LiRhS2 (R-3m) was studied in PET-MAD-S 1.6 (machine-learned potential), where its bulk modulus K equals 71 GPa. Within WC, BaZn2As2 (P4/mmm) (remark: doubtful) is found to have a density of states within about 0.2 eV of the Fermi energy of 0.292 states/eV per atom. Li₂LuO₆Br (R3̄) (at 8 GPa) was studied in AK13, where its mean clamped-ion dielectric constant equals 3.718, its long-wavelength index of refraction (isotropic average) equals 1.928 and its birefringence Δn (ne − no) equals 0.051. Within AM05, LiZrAsO₅ (C2/c) is found to have an average electron effective mass of 0.68 m_0. PbSn₄Te₅ (R3̄m) was studied in GGA-PBEsol, where its G_VRH equals 29.05 GPa, its Young's modulus (Voigt–Reuss–Hill average) equals 72.13 GPa, its single-crystal elastic constant C11 equals 83.71 GPa, its single-crystal elastic constant C12 equals 19.25 GPa, its single-crystal elastic constant C13 equals 36.21 GPa and its single-crystal elastic constant C33 equals 67.68 GPa. WCo₃Si₄ (R3) was studied in HSE06, where its atomic volume equals 11.8 A^3/atom. Within GGA-PBEsol, K₂YO₆Br (Fm3̄m) (remark: doubtful) is found to have an ε(0) of 17.4. ZnIn₄P₄S (R3m) was studied in GGA-PBEsol, where its Debye temperature from elastic constants equals 297.8 K. Within r²SCAN, HfNiSi2 (P4/nmm) is found to have an E_f of -0.62 eV/atom. Ga2Ge (C2/m) was studied in PET-OMAD-S (machine-learned potential), where its minimum optical phonon frequency ω_min at the Γ point (imaginary modes negative) equals 30.08 1/cm. Within HSE06, AlRhF₆ (R3̄) is found to have an E_f of -2.74 eV/atom. Within GGA-PBEsol, Nb6PtAg (Pm-3) is found to have a Poisson's ratio (Voigt–Reuss–Hill average) of 0.320, a longitudinal acoustic velocity (polycrystalline average) of 5.483 km s⁻¹, a transverse sound velocity vt of the polycrystalline aggregate of 2.821 km s⁻¹ and a Debye temperature from elastic constants of 365.0 K. Within GGA-PBEsol, VMo (Imma) (on the lattice of NbMo) is found to have a density of states within about 0.2 eV of the Fermi energy of 0.923 states/eV per atom, an average electron speed at the Fermi level of 3.989 10⁵ m/s, an isotropically averaged Drude plasma energy of 5.576 eV and an orientationally averaged ρλ figure of merit of 8.337 10⁻¹⁶ Ω m². LaScAs (P4/nmm) was studied in LAK, where its atomic volume equals 25.9 A^3/atom. β-elemental tin (-1% biaxial strain in the (110) plane) was studied in GFN1-xTB (tight binding), where its atomic volume equals 22.0 A^3/atom. When unstrained Sn (I41/amd) is measured, the volume is 27.05 Å³/atom (diffraction). Within PBEsol on HSE06 bands + SOC, rock-salt cadmium monosulfide (Fm3̄m) (+0.5% uniaxial strain along [111]) is found to have a μn (directional avg., T = 300 K) of 194.9 cm²/Vs, an electron mobility along the stress direction at room temperature of 195.5 cm²/Vs and a μn (⊥ stress, avg., 300 K) of 194.5 cm²/Vs. Experiment gives unstrained CdS (P63mc) an electron mobility of 0.034 m²/(V s), or 340 cm²/(V s) (300 K, intrinsic). rutile SnO2 (P42/mnm) (-2.4% biaxial strain in the (100) plane) was studied in HSE06 (remark: without LO-TO splitting), where its top zone-centre optical mode equals 791 1/cm. As measured, unstrained SnO2 (P42/mnm) has a highest zone-centre phonon of 781 cm⁻¹ (Raman). Within r²SCAN, BaYCuS₃ (Cmcm) (remark: without LO-TO splitting) is found to have a top zone-centre optical mode of 318 1/cm. Within AM05, Mg₂STe (R3m) (+4.5% biaxial strain in the (0001) plane, other dimensions held) is found to have a strain energy per atom of 32.07 meV per atom and a mean in-plane stress σ∥ (positive = tensile) of 3.592 GPa. BaTiNb₂O₈ (P3̄m1) was studied in HSE06, where its calculated band gap Eg equals 4.60 eV. Within r²SCAN, RuRh (P-6m2) is found to have an atomic volume of 13.6 A^3/atom. CdZn₃Se₂Te₂ (Cm) (+2.4% biaxial strain in the (001) plane) was studied in PET-MAD-S 1.6+D3(BJ) (machine-learned potential), where its strain energy per atom equals 7.166 meV per atom and its mean in-plane stress σ∥ (positive = tensile) equals 1.743 GPa. SrB₂C₂ (P4/mbm) was studied in r²SCAN, where its E_f equals -0.41 eV/atom. InSb3STe5 (Cm) was studied in optB88-vdW (remark: doubtful: the gap is so narrow that the bands may be inverted), where its orientationally averaged effective hole mass (harmonic average) equals 0.259 m_0.